DFT results

crystal  symmetry  system  method  remark  result  experiment
Pd2Pt4V  C2/m  neutral antisite Pd on the Pt sublattice (Pd(Pt)) (next to 4 Pd, 6 Pt and 2 V), 28 atoms/cell  GGA-PBEsol  -  electronic DOS in a window of about ±0.4 eV centered on the Fermi energy 1.012 states/eV per atom  -
Sn4AuRb3  Pmmn  -  r²SCAN  -  atomic volume 39.8 Å³ per atom  -
Sc4CNO2  I4/mmm  (100) surface, 9.0-Å-thick slab  HSE  doubtful: it includes the strain energy of another functional's geometry  specific surface energy 1.14 J/m^2  -
LaKS2  R-3m  Bi-on-La substitution (Bi(La)), substituted fraction x = 1/7  HSE  -  theoretical largest energy gap near the Fermi level 3.479 eV; theoretical E_LUMO − E_HOMO 3.479 eV  LaKS2 (R-3m): optical gap = 3.82 eV (at room temperature, from the photoluminescence excitation spectrum, on a lightly Eu-doped single crystal)